When a Cd₃SeTe₂(11-20) slab (P3m1, no. 156) (thickness t = 4.6 Å) is calculated with PET-MAD-S 1.6 (machine-learned potential), the surface energy is 0.24 J/m2.
We ran MACE-MPA-0+D3(BJ) (machine-learned potential) on HgZn₂S₂Se (P3m1, no. 156) and found that its bulk modulus is 63 GPa.
When GeHfSn₄N₈ (Pm, no. 6) is calculated with PET-OMat-S+D3(BJ) (machine-learned potential), the formation energy is -0.16 eV/atom.
We ran r2SCAN meta-GGA on Pᵢ[0] in In₆P₅As (C222, no. 21) (supercell of 24 atoms) and found that its net spin moment of the cell is 1 μB and its largest spin moment on one atom is 0.138 μB.
We ran DFT (PBEsol) on the (110) surface of ZrGeSi (F222) (6.6 Å film) and found that its mean distance to the nearest neighbour is 2.588 Å, its distance between the film's outermost nuclei is 5.987 Å and its shortest distance between two atoms is 2.545 Å.
When Ni2SiO4 (Fd-3m) is calculated with DFT (PBE), the lattice constant a is 8.124 Å, the density is 5.191 g/cm³, the mean distance to the nearest neighbour is 1.790 Å and the mean distance from Si to its 4 nearest neighbours is 1.673 Å. As measured, it has a = 8.045 Å (293 K, diffraction) and a density of 5.35 g/cm³ (spinel, 298 K, X-ray).
When a (010) film of GaAl₂P₃ (approx. thickness: 12 Å, orientation: {110} (parent cubic basis), substitution: Sb for outermost P) is calculated with DFT (PBEsol), the ionization energy is 4.21 eV.
When C_{N} (next to 4 Hf and 2 Zr) in ordered Hf₀.₇₅Zr₀.₂₅N (Pm-3m, no. 221) (1 of 16 replaced) is calculated with r2SCAN meta-GGA, the density of states within about 0.4 eV of the Fermi level is 0.289 states/eV per atom.